{"compound": "Ni3Sc2", "space_group": "No. 64", "method": "HSE06", "lowest q = 0 optical phonon frequency ν_opt (minus sign if imaginary) [cm^-1]": 25.97}
{"compound": "MnIr3Al2", "space_group": "P-3m1", "method": "r²SCAN", "E_form [eV/atom]": -0.84}
{"compound": "SbAlCl6", "space_group": "No. 12", "system": "+1% (010) biaxial strain", "method": "CHGNet 0.3.0+D3(BJ) (machine-learned potential)", "volume [Å³ per atom]": 27.9}
{"compound": "AlCr2Ta2C3", "space_group": "No. 194", "system": "-1% (0001) biaxial strain", "method": "PBEsol", "magnetization M [Bohr magnetons per atom]": 0.13}
{"compound": "C10H12N2O8S2", "space_group": "No. 2", "system": "pressurized to 0.5 GPa", "method": "r2SCAN+D3(BJ)", "volume [Å³ per atom]": 9.9, "experimental value": "C10H12N2O8S2 (P-1) at ambient pressure: volume = 10.53 Å³/atom (diffraction)"}
{"compound": "Pt2TaS2Se4", "space_group": "No. 156", "system": "ε_[11-20] = -1%, uniaxial", "method": "rev-vdW-DF2", "DOS within ~0.2 eV of EF [states/eV per atom]": 0.287, "E_strain [meV/atom]": 0.707, "σ_uniaxial (tensile > 0) [GPa]": -1.088}
{"compound": "Al4Nb2Lu", "space_group": "No. 139", "method": "HSE06", "calculated band gap [eV]": 0.00}
{"compound": "RhRuTi6", "space_group": "No. 139", "system": "fixed Zr6RuRh cell", "method": "r²SCAN", "mean distance to the closest neighbouring atom [Å]": 2.900, "average distance from the Ti site to its first coordination shell [Å]": 3.158}